First-principles data

LDA predicts that Hf3S16SnZr4 [C2/m, monoclinic] (remark: doubtful: the gap is so narrow that the bands may be inverted) has a mean electron mass of 0.49 electron masses. GFN1-xTB (tight binding) predicts that zinc-blende InAs [F-43m] has a longitudinal speed of sound in a polycrystal of 3.542 km/s, a transverse speed of sound in a polycrystal of 1.548 km/s and an elastic Debye temperature of 171.0 K. Experimentally, it has a longitudinal speed of sound of 4.28 km/s, a transverse speed of sound of 2.35 km/s and a Debye temperature of 251 K (zincblende, calorimetric, low-temperature limit). WC gives iodine replacing tellurium (I_Te) in hexagonal molybdenum ditelluride (1 in 16) a calculated widest gap near the Fermi level of 0.573 eV and a calculated gap between filled and empty levels of 0.000 eV. Experiment gives undoped MoTe2 (2H hexagonal, P63/mmc) a band gap of 0.83 eV. PBE gives Ni2O8SiTiZn2 [Imm2, orthorhombic] a net moment of 0.3 μB per atom. LDA predicts that 2H-tungsten diselenide (under +0.5% of biaxial strain in the (0001) plane) has a calculated widest gap near the Fermi level of 0.931 eV and a calculated gap between filled and empty levels of 0.931 eV. Measurements on unstrained WSe2 (2H, P63/mmc) find a band gap of 1.2 eV. r2SCAN gives CdF4Sr [P4/mmm, tetragonal] a mean electron mass of 0.50 electron masses. PBE predicts that B2FeNi [Amm2, orthorhombic] has a density of states within about 0.4 eV of the Fermi level of 0.415 states/eV per atom, a spin polarisation near the Fermi level of -1.22 % and a largest spin moment on one atom of 1.158 μB. SevenNet-l3i5 (machine-learned potential) gives tetragonal lanthanum oxychloride a volume of 20 Å³ per atom. As measured, LaOCl (P4/nmm) has a volume of 19.46 Å³/atom (diffraction). HSEsol predicts that a free-standing 2D crystal of OSb2Te2 [C2/m, monoclinic] (1 layer) has a calculated smallest direct gap of 1.503 eV. r2SCAN predicts that a neutral vacancy on the sulfur sublattice (V_S) (5-fold site) in covellite copper(II) sulfide (36-atom cell, S-rich) (remark: doubtful: it includes the strain energy of another functional's geometry) has a defect formation energy of 3.4 eV. PBEsol predicts that a neutral Ge-on-Si antisite (site 1 of 2) in GeSi5N8 [I-4] (28-atom cell) has a mean outward shift of the defect site's first shell of neighbours of 0.087 Å and a largest shift of a host atom of 0.092 Å. PBE predicts that Cd2SeTe (11-20) [P3m1, trigonal] (9.1 Å film) has a mean distance to the nearest neighbour of 2.685 Å, a distance between the film's outermost nuclei of 7.566 Å and a shortest distance between two atoms of 2.608 Å.